DFT results

crystal; space group; case; method; result; experiment
Mg2CdZnS4; No. 160; -; SevenNet-l3i5 (machine-learned potential); lowest optical phonon frequency at Γ (imaginary shown as negative) 37.97 cm-1; -
In3AlAs2Sb2; P3m1; at 6 GPa; r2SCAN; volume change -9.058 %; -
CuAgBi2O4; No. 12; -; HSE06; mean atomic volume 18.0 Å3/atom; -
beta′-MoO3; No. 14; (001) plane strained biaxially by -2%; DD-r²SCANH; theoretical band gap Eg 3.08 eV; unstrained MoO3 (orthorhombic alpha-MoO3, Pnma): band gap 3.2 eV